Calculated properties

According to PET-OMAD-S+D3(BJ) (machine-learned potential), Ga2AlAs3 in Imm2 (+1% biaxial strain in the (001) plane) (remark: without LO-TO splitting) has a highest phonon wavenumber at q = 0 (without LO–TO splitting) of 356 cm-1. According to PET-OMAD-S (machine-learned potential), Ga3PBiSb in P3m1 (remark: without LO-TO splitting) has a highest phonon wavenumber at q = 0 (without LO–TO splitting) of 323 cm-1. According to DFT-LDA, Zr2TiSnS8 in P2/m (remark: without LO-TO splitting) has a highest phonon wavenumber at q = 0 (without LO–TO splitting) of 363 cm-1. According to DFT (PBEsol), BiCuSeO in P4/nmm ((110) plane strained biaxially by -3%) (remark: without LO-TO splitting) has a highest phonon wavenumber at q = 0 (without LO–TO splitting) of 460 cm-1. According to rev-vdW-DF2, TaGe2 (tantalum digermanide) in I4/mmm (uniaxial ε_[100] = +3%, ε_⊥ = 0) (remark: without LO-TO splitting) has a highest phonon wavenumber at q = 0 (without LO–TO splitting) of 213 cm-1. According to CHGNet 0.3.0 (machine-learned potential), an atomically thin sheet of GeSe (germanium monoselenide) (remark: without LO-TO splitting) has a highest phonon wavenumber at q = 0 (without LO–TO splitting) of 188 cm-1. According to MACE-MPA-0 (machine-learned potential), PbZrSe3 in P4mm (remark: without LO-TO splitting) has a highest phonon wavenumber at q = 0 (without LO–TO splitting) of 292 cm-1. At the DFT (PBEsol) level, B2 MgSc in Pm-3m (uniaxial strain ∥ [110]: -2%) (remark: without LO-TO splitting) shows a highest phonon wavenumber at q = 0 (without LO–TO splitting) of 270 cm-1. According to DFT (PBEsol), an atomically thin sheet of GaSe (gallium(II) selenide) (remark: without LO-TO splitting) has a highest phonon wavenumber at q = 0 (without LO–TO splitting) of 306 cm-1. According to r2SCAN meta-GGA, NiPbC in F-43m (remark: without LO-TO splitting) has a highest phonon wavenumber at q = 0 (without LO–TO splitting) of 206 cm-1. According to r2SCAN meta-GGA, Y2GaN3 in I4/mmm (remark: without LO-TO splitting) has a highest phonon wavenumber at q = 0 (without LO–TO splitting) of 733 cm-1. Measurements on CuCNS (3-layer polytype, R3m) find a highest zone-centre phonon of 2173 cm⁻¹ (powder, Raman). According to PET-MAD-S 1.6 (machine-learned potential), β-CuCNS in P6_3mc (remark: without LO-TO splitting) has a highest phonon wavenumber at q = 0 (without LO–TO splitting) of 2005 cm-1. At the PET-MAD-S 1.6 (machine-learned potential) level, Sr2BiH in P4/mmm (remark: without LO-TO splitting) shows a highest phonon wavenumber at q = 0 (without LO–TO splitting) of 708 cm-1. At the SevenNet-0 (machine-learned potential) level, Zr2SiN4 in Cc (remark: without LO-TO splitting) shows a highest phonon wavenumber at q = 0 (without LO–TO splitting) of 830 cm-1. At the RPBE level, InGa2As3 in I-4m2 (remark: without LO-TO splitting) shows a highest phonon wavenumber at q = 0 (without LO–TO splitting) of 241 cm-1. At the DFT (PBE) level, ordered AlAs0.5Sb0.5 in R3m ((11-20) plane strained biaxially by +2%) (remark: without LO-TO splitting) shows a highest phonon wavenumber at q = 0 (without LO–TO splitting) of 332 cm-1. At the PW91 level, CdMg2Sb2 in P-3m1 (remark: without LO-TO splitting) shows a highest phonon wavenumber at q = 0 (without LO–TO splitting) of 211 cm-1. At the DFT (PBEsol) level, ordered In0.4Al0.6P in Imm2 ((100) plane strained biaxially by -2%) (remark: without LO-TO splitting) shows a highest phonon wavenumber at q = 0 (without LO–TO splitting) of 454 cm-1. According to RPBE, CsCl-type ruthenium monosilicide in Pm-3m (uniaxial strain ∥ [001]: -1.5%) (remark: without LO-TO splitting) has a highest phonon wavenumber at q = 0 (without LO–TO splitting) of 226 cm-1. At the DFT (PBEsol) level, ordered In0.5Al0.5Sb in R3m (remark: without LO-TO splitting) shows a highest phonon wavenumber at q = 0 (without LO–TO splitting) of 307 cm-1. According to DFT (PBEsol), YInN2 in R-3m (under 3 GPa pressure) (remark: without LO-TO splitting) has a highest phonon wavenumber at q = 0 (without LO–TO splitting) of 556 cm-1. According to DFT (PBEsol), Na2TaBiO6 in Fm-3m (at 12 GPa) (remark: without LO-TO splitting) has a highest phonon wavenumber at q = 0 (without LO–TO splitting) of 977 cm-1. According to SevenNet-0 (machine-learned potential), CaZnO2 in P-4m2 (remark: without LO-TO splitting) has a highest phonon wavenumber at q = 0 (without LO–TO splitting) of 454 cm-1. At the DFT (PBE) level, an atomically thin sheet of ordered VCl1.5Br1.5 (keeping the Ti2Cl3Br3 lattice) (remark: without LO-TO splitting) shows a highest phonon wavenumber at q = 0 (without LO–TO splitting) of 330 cm-1.